formula  symmetry  case  theory  remark  result  experimental value
WSeCl₄  P-1  -  HSE06+D3(BJ)  -  incompressibility 12 GPa  -
MgTl₂O₂  R-3m  -  OFR2  doubtful: it includes the strain energy of another functional's geometry  ΔEf -1.40 eV per atom  -
CdS  I4/m  -  r2SCAN meta-GGA  -  calculated band gap 1.76 eV  CdS (wurtzite, P63mc): band gap = 2.5 eV (bulk)
ZrTiCo2Si2  Imma  -  DFT (PBEsol)  -  incompressibility 177 GPa  -
tetragonal zircon BiVO4  I41/amd  -  SG4  -  mean atomic volume 14.3 Å³/atom  volume = 14.63 Å³/atom (diffraction)
GaPO4  C2221  -  r2SCAN meta-GGA  -  static dielectric constant 4.7  GaPO4 (alpha-quartz type, P3121): static permittivity = 6.6 (single crystal, along c, 298 K, clamped)
Zn₂ZrO₄  Imma  -  HISS  -  mean atomic volume 11.7 Å³/atom  -
LaYTl₂Te₃S  Pm  -  PET-MAD-S 1.6 (machine-learned potential)  -  incompressibility 27 GPa  -
ZnTe  F-43m  +4.5% shear strain between [001] and [110]  r2SCAN+D3(BJ)-ATM  -  calculated band gap 1.69 eV  unstrained ZnTe (F-43m): band gap = 2.2 eV (approximate)
KNaTeBr₆  P312  -  MS2  doubtful  average electron effective mass 1.55 m0  -
Cu4SnGeS6  Cm  +3% biaxial strain in the (100) plane  HSE06 hybrid DFT  -  calculated Eg (direct) 0.663 eV; elastic strain energy 14.68 meV atom⁻¹; mean in-plane normal stress in the tension-positive convention 3.825 GPa  -
TlSnI3  R-3  -  r2SCAN+rVV10  -  mean atomic volume 44.1 Å³/atom  -
AlGa₃N₃As  Cm  -  AM05  -  calculated band gap 0.00 eV  -
TiIrRhAl  I-4m2  -  DFT (PBEsol)  -  C13 171.2 GPa; C33 351.0 GPa; C44 120.2 GPa; Hill-averaged Poisson ratio 0.288; longitudinal wave velocity of the polycrystalline aggregate 5.935 km s⁻¹; aggregate shear-wave velocity VS 3.238 km s⁻¹  -
ZrVCu₂Ge₄  P4mm  -  r2SCAN meta-GGA  -  ΔEf -0.29 eV per atom  -
Ca₃Cd₂As₄  C2/m  -  r2SCAN meta-GGA  -  lowest Γ-point phonon frequency excluding acoustic modes (imaginary reported as negative) 58.84 cm^-1  -